formula  space group  system  theory  remark  result  experiment
fcc cobalt(111) surface  -  film 10.0 angstroms in thickness  GGA-PBE  doubtful  average nearest-neighbor distance 2.414 Å; distance between the top and bottom atomic planes of the slab 7.892 Å; minimum nearest-neighbour distance 2.407 Å  -
GaAl5P2As4  Cm  neutral As-on-P antisite, 36-atom cell  GGA-PBE  -  average outward displacement of the defect's nearest neighbors 0.066 Å; largest displacement of a host atom 0.071 Å  -
SnSiO4  P-421m  neutral Si vacancy, 24-atom cell, from the pure elements  r²SCAN  -  formation energy E_f 14.6 eV  -
orthorhombic Ag₂PdSn(100) surface  Pmn2₁  film 4.7 angstroms in thickness  PET-MAD-S 1.6 (machine-learned potential)  -  surface energy γ 0.8 J/m^2  -
orthorhombic WCSe  Pmn2₁  isolated sheet, 2-layer-thick film  PBE+D3(BJ)  -  cleavage energy E_cl 0.7 J/m^2  -
orthorhombic GaAlAsSb  Pmm2  substitutional Cd impurity at the Ga site, on 1 of 8 sublattice sites  PET-OMat-S+D3(BJ) (machine-learned potential)  -  substitution energy 0.7 eV  -
Li4GeSiS6  Cm  -  MACE-MPA-0 (machine-learned potential)  -  VRH shear modulus G 16.17 GPa; modulus of elasticity (Hill average) 41.71 GPa; VRH Poisson's ratio 0.290; polycrystalline longitudinal elastic wave velocity v_l 5.011 km/s; polycrystalline transverse sound velocity 2.726 km/s; Debye temperature derived from elastic moduli 331.3 K  -
monoclinic InAlP₂(010) surface  Cm  film 10.0 angstroms in thickness  HSE06@PBE  -  computed lowest direct bandgap 2.543 eV  In0.5Al0.5P (zincblende random alloy, F-43m): smallest direct gap 2.6 eV (film, low-temperature optical absorption)
MgO  Fm-3m  (110) surface, 4.5 Å film  r2SCAN+rVV10  -  electron affinity 2.8 eV  MgO (Fm-3m): electron affinity 1.2 eV
InOCl  Pmmn  sheet, 2 layers  r2SCAN+rVV10  -  computed lowest direct bandgap 3.314 eV  -
Sn3S2Te2Se2  -  sheet  PBE+D3  doubtful: it includes the strain energy of another functional's geometry  mixing energy relative to isostructural Sn₃S₂Se₄ and Sn₃S₂Te₄ sheets -11.02 meV atom⁻¹  -
monoclinic ScAlN₂  Cm  substitutional Cd impurity at the Al site, +1.5% (10-10) biaxial strain ({211} of the parent cubic lattice), 1 out of 9 replaced  PET-OMat-S (machine-learned potential)  -  substitution energy 4.0 eV  -
orthorhombic RuGeS  Pmn2₁  substitutional Sn impurity at the Ge site, on 1 of 8 sublattice sites  GGA-PBE  -  a-axis length 2.989 Å; cell length b 5.397 Å; lattice parameter c 6.122 Å; mean dopant-site bond length (CN = 4) 2.608 Å; relative change in volume per atom 1.800 %  -
trigonal VMoN₂(10-10) surface  P-3m1  film 7.2 angstroms in thickness  PET-OMAD-S (machine-learned potential)  -  surface energy γ 2.1 J/m^2  -
tungsten diselenide  -  isolated sheet  GGA-PBE  -  electron affinity 3.5 eV  -
orthorhombic Sn₃GeSi₂(010) surface  Imm2  hydrogen-terminated film, 8.6 Å thick  PBE+D3(BJ)  -  ionization potential 4.2 eV  -
orthorhombic BaZrGe₂  Pmn2₁  -  MACE-MPA-0 (machine-learned potential)  without LO-TO splitting  maximum zone-center phonon frequency (no LO-TO splitting) 179 cm^-1  -
orthorhombic Ru₂CoCu  Pmmm  -  GGA-PBEsol  doubtful  a-axis length 2.564 Å; cell length b 3.667 Å; lattice parameter c 5.133 Å; crystallographic density D_x 11.17 g/cm^3; average nearest-neighbor distance 2.533 Å; minimum nearest-neighbour distance 2.502 Å  -
YCl3  P63/m  -  GGA-PBE  doubtful: it includes the strain energy of another functional's geometry  ΔH_f -2.3 eV per atom  YCl3 (C2/m): formation enthalpy -1018 kJ/mol (298.15 K, solution calorimetry in hydrochloric acid)
Fe₂Ni₃  -  thin (100)-oriented layer, ~7 Å slab cut parallel to {211} of the cubic parent structure, with Pd occupying the outermost Ni sites  r²SCAN  -  DOS within ~0.2 eV of E_F 0.796 states/eV per atom; spin polarisation of the electronic states near the Fermi level -64.77 %; maximum spin magnetic moment on a single atom 3.160 μB  -
titanium mononitride  -  substitutional O impurity at the N site, on 1 of 16 sublattice sites  GGA-PBE  doubtful: it includes the strain energy of another functional's geometry  substitution energy -1.7 eV  -
tetragonal Nb₈Ni₂SnSi  P422  -  LAK  -  computed bandgap 0.0 eV  -
rhombohedral Zn₂STe(11-20) surface  R3m  film 6.2 angstroms in thickness  HSE06@PBE  -  computed bandgap 2.7 eV  bulk ZnS0.5Te0.5 (alloy): band gap 2.36 eV
monoclinic Ag₂PbHfSe₄  C2  -  GGA-PBE  -  a-axis length 8.793 Å; cell length b 12.76 Å; lattice parameter c 6.218 Å; crystallographic density D_x 6.176 g/cm^3; average nearest-neighbor distance 2.631 Å; Hf–neighbour distance averaged over the 4 closest atoms 2.537 Å  -